{"formula": "NiYGe₂", "sg": "R3̄m", "xc": "PBEsol", "D(E) averaged from about 0.2 eV below to about 0.2 eV above EF [states/eV per atom]": 0.332, "average Fermi velocity [10⁵ m/s]": 5.906, "Hill-averaged shear modulus GH [GPa]": 51.11, "isotropic Young's modulus in the Voigt–Reuss–Hill (VRH) scheme [GPa]": 133.2, "c11 [GPa]": 213.8, "c12 [GPa]": 87.30}
{"formula": "kesterite ZnCu₂GeS₄", "sg": "I4̄", "case": "+3% biaxial strain in the (110) plane", "xc": "rev-vdW-DF2", "remark": "doubtful: the gap is so narrow that the bands may be crossed or inverted", "theoretical Eg [eV]": 0.14, "lab value": "unstrained ZnCu2GeS4 (I-4): band gap = 2.11 eV (10 K, optical transmission)"}
{"formula": "SrB₂C₂", "sg": "I4/mcm", "xc": "PBEsol+D3", "mean atomic volume [Å³ per atom]": 11.5}
{"formula": "wurtzite AlAs", "xc": "GFN1-xTB (tight binding)", "ΔE relative to the ZB phase [meV/atom]": 0.25}
{"formula": "ordered Zr₀.₅Ti₀.₅S₃", "sg": "Pm", "case": "+3.6% shear strain between [010] and [001]", "xc": "r2SCAN+D3(BJ)", "lowest ω_opt(Γ) (< 0 if imaginary) [cm⁻¹]": 67.82}
{"formula": "ordered Cd₀.₇₅Zn₀.₂₅Se₀.₇₅Te₀.₂₅", "sg": "Cm", "case": "-1.5% uniaxial strain along [100]", "xc": "r²SCAN", "remark": "without LO-TO splitting", "top zone-centre optical mode [cm⁻¹]": 197}
{"formula": "ordered LuTlS₀.₅Se₁.₅", "sg": "P3m1", "xc": "PBEsol", "compression modulus [GPa]": 48}
{"formula": "AgNi₃", "sg": "C2/m", "xc": "HSEsol", "D(E) averaged from about 0.4 eV below to about 0.4 eV above EF [states/eV per atom]": 0.275, "spin polarization ratio near the Fermi energy [%]": -19.09, "largest on-site spin moment [μ_B]": 1.067}
{"formula": "La6AsP3Se2", "sg": "C2", "case": "+2.4% biaxial strain in the (100) plane", "xc": "r²SCAN", "mean atomic volume [Å³ per atom]": 29.1}
{"formula": "3R-MoS2", "sg": "R3m", "xc": "LDA (VWN)", "theoretical Eg [eV]": 0.91}
{"formula": "VBiPbO₅", "sg": "P1̄", "case": "-1.5% uniaxial strain along [001], other dimensions held", "xc": "HSE06", "theoretical Eg^dir [eV]": 4.042}
{"formula": "BaSe3", "sg": "Pc", "xc": "r²SCAN", "remark": "doubtful: it relaxed to a cell whose proportions differ from the given one's by over 8%", "lowest ω_opt(Γ) (< 0 if imaginary) [cm⁻¹]": 36.57, "average electronic part of the relative permittivity": 6.337, "zero-frequency electronic refractive index (directional average)": 2.517}
{"formula": "Ta4N2PAs", "sg": "P-6m2", "case": "on the lattice of V4N2PAs", "xc": "PBEsol", "average distance from each atom to its closest neighbor [Å]": 2.159, "average nearest-neighbor distance at the 3-coordinate Ta site [Å]": 2.080}
{"formula": "Ru₃MoGe₂", "sg": "P4/mmm", "xc": "SG4", "mean atomic volume [Å³ per atom]": 13.7}
{"formula": "VZnAgO₄", "sg": "I4̄", "case": "+0.8% biaxial strain in the (100) plane", "xc": "SevenNet-0 (machine-learned potential)", "mean atomic volume [Å³ per atom]": 16.2}
{"formula": "Pd3Sn", "sg": "I4/mmm", "xc": "LDA", "D(E) averaged from about 0.2 eV below to about 0.2 eV above EF [states/eV per atom]": 0.355, "average Fermi velocity [10⁵ m/s]": 7.749}